{"compound": "sodium bifluoride", "space_group": "Pnnm, no. 58", "experimental value": "NaHF2 (R-3m): formation enthalpy = -920.5 kJ/mol (298.15 K, evaluated thermochemical table)", "method": "HSE06", "E_f [eV per atom]": -2.33}
{"compound": "VO2F", "space_group": "Cc", "method": "r²SCAN", "mass density [g/cc]": 3.44, "energy relative to the most stable decomposition products [meV per atom]": -5, "cohesive energy per atom [eV per atom]": 5.45}
{"compound": "Ba2OsH6", "space_group": "Fm-3m, no. 225", "method": "r2SCAN+rVV10", "mass density [g/cc]": 6.09, "energy relative to the most stable decomposition products [meV per atom]": -204, "cohesive energy per atom [eV per atom]": 3.66}
{"compound": "sodium hexafluorohafnate", "space_group": "P-3m1, no. 164", "method": "r²SCAN", "E_f [eV per atom]": -3.55}
{"compound": "Rb3PdH3", "space_group": "P4/mmm, no. 123", "method": "r2SCAN+rVV10", "mass density [g/cc]": 3.63, "energy relative to the most stable decomposition products [meV per atom]": 3, "cohesive energy per atom [eV per atom]": 2.27}
{"compound": "Ga5Te6Cl3", "space_group": "Pm, no. 6", "method": "r2SCAN+rVV10", "separation ΔE between the top valence band and the next lower band at the hole band edge [eV]": 1.44, "minimum energy separation to the next conduction band for states near the CBM [eV]": 0.09, "minimum VB1–VB2 splitting over states near the VBM [eV]": 1.23, "hole effective mass along the lightest in-plane direction [m₀]": 0.26, "ratio of largest to smallest in-plane hole effective mass": 56.6}
{"compound": "beta-tellurium monoiodide", "experimental value": "TeI (α, P-1): optical gap = 1.32 eV (optical)", "method": "HSE06", "calculated Eg^dir [eV]": 1.62}
{"compound": "MgInP3O9", "space_group": "P-6c2, no. 188", "method": "r²SCAN", "E_f [eV per atom]": -2.34}
{"compound": "ordered RaSr0.5Ca0.5", "space_group": "P4/mmm, no. 123", "method": "GGA-PBEsol", "average volume per atom [Å³ per atom]": 55.9}
{"compound": "Li3PtSi", "space_group": "R3m, no. 160", "method": "GGA-PBEsol", "mass density [g/cc]": 6.00, "DOS(EF) [per eV per atom]": 0.17}
{"compound": "TlWB3O8", "space_group": "P1, no. 1", "method": "GGA-PBEsol", "E_f [eV per atom]": -2.17}
{"compound": "barium tantalum oxynitride", "space_group": "Ima2, no. 46", "system": "start: r²SCAN", "method": "G0W0@r2SCAN", "smallest vertical quasi-particle gap at the G₀W₀ level with an r²SCAN reference [eV]": 2.52, "Eg,dir − Eg (G0W0 on r2SCAN) [eV]": 0.00}